Calculated properties

| Compound | Space group | System | Theory | Remark | Result | measured |
|---|---|---|---|---|---|---|
| ZnHg₂Sb₂ | P3m1 | ε_biax = +0.5% in the (0001) plane | r²SCAN | - | cell volume per atom 26 Å^3/atom | - |
| Ru₅Al₄ | I4/mmm | - | r²SCAN | - | cell volume per atom 14 Å^3/atom | - |
| InAlN2 | Pmc21 | - | TPSS | - | hole effective mass m_h* harmonically averaged over directions 0.463 m_0 | - |
| YScGaN3 | Imm2 | - | PET-MAD-S 1.6+D3(BJ) (machine-learned potential) | - | softest optical mode frequency at q = 0 (negative if unstable) -149.9 cm-1 | - |
| Ni₄Pd₄Fe | C2/m | (100)-plane biaxial strain: +2%, cell clamped out of plane | r²SCAN | - | net magnetic moment μ 0.9 μB/atom | - |
| SnZnRb₂Te₄ | I4̄2m | -1.5% strain applied along the [001] axis | GGA-PBEsol | - | electron effective mass m* 0.28 m_0 | - |
| ordered Mo₀.₇₅W₀.₂₅Te₂ | Imm2 | - | r2SCANh | - | calculated electronic band gap 1.3 eV | - |
| SnAu₅Sb | P4/mmm | - | r²SCAN | - | E_form 0.1 eV/atom | - |
| Pt₇Mo | P6̄m2 | - | SevenNet-l3i5 (machine-learned potential) | - | G_H 69.68 GPa; E_Hill 191.8 GPa; elastic constant C11 362.5 GPa; elastic constant C12 223.7 GPa; elastic constant C13 198.0 GPa; elastic constant C33 369.0 GPa | - |
| Zr2Ti4GeAs2 | Amm2 | at 1.5 GPa | MACE-MPA-0 (machine-learned potential) | - | cell volume per atom 17 Å^3/atom | - |
| AlGaPAs | Pmm2 | at a pressure of 6 GPa | PBEsol+SOC | - | calculated electronic band gap 0.9 eV | - |
| PtCo₂W | I4̄m2 | antiferromagnetic order between adjacent (100) planes | GGA-PBEsol | doubtful | largest local magnetic moment (spin contribution) 0.000 Bohr magnetons | - |
| NaTiS₂ (sodium titanium disulfide) | P3̄m1 | - | GGA-PBEsol | - | elastic constant C13 36.75 GPa; elastic constant C33 125.1 GPa; elastic constant C44 37.22 GPa; Poisson's ratio (Voigt–Reuss–Hill average) 0.240; polycrystalline P-wave velocity 6.227 km/s; polycrystalline shear wave velocity 3.640 km/s | - |
| C₈H₁₂N₄ | P1̄ | at a pressure of 1 GPa | r2SCAN+D3(BJ) | - | cell volume per atom 9 Å^3/atom | C8H12N4 (P-1) at ambient pressure: volume 9.86 Å³/atom (183 K, diffraction) |
| Ta₅Si₂C₇ | R3m | - | TM | - | electronic density of states near the Fermi level (within about 0.4 eV) 0.602 states/eV per atom | - |
| IrCo4Rh2 | R3m | - | MACE-MPA-0 (machine-learned potential) | - | bulk modulus 249 GPa | - |
| PtAg | R-3m | - | PET-MAD-S 1.6 (machine-learned potential) | - | cell volume per atom 16 Å^3/atom | - |
| SnSi₅ | P2/c | - | GGA-PBEsol | - | cell volume per atom 22 Å^3/atom | - |
| stannite-type ZnCu₂SiTe₄ | - | - | GGA-PBEsol | doubtful: the gap is so narrow that the bands may be inverted | hole effective mass m_h* harmonically averaged over directions 0.118 m_0 | - |
| ReSTe | F4̄3m | (111)-plane biaxial strain: +3%, cell clamped out of plane | PET-OMat-S (machine-learned potential) | - | strain energy E_s 20.43 meV atom⁻¹; mean in-plane stress σ_∥ (positive = tensile) 4.737 GPa | - |
| MoWTiSe₆ | P3m1 | - | rVV10 | - | cell volume per atom 22 Å^3/atom | - |
| delta′-niobium(III) nitride | P6₃/mmc | under 1.5 GPa pressure, NiAs-type starting geometry | PET-MAD-S 1.6 (machine-learned potential) | - | cell volume per atom 11 Å^3/atom | NbN (P63/mmc) at ambient pressure: volume 10.55 Å³/atom (diffraction) |
| S (elemental sulfur) | C2/c | at a pressure of 2 GPa | r2SCAN+D3(BJ) | - | electron effective mass m* 0.65 m_0 | - |
| Ni₃Ti₄ | P6/mmm | - | r2SCAN+rVV10 | - | calculated electronic band gap 0.0 eV | - |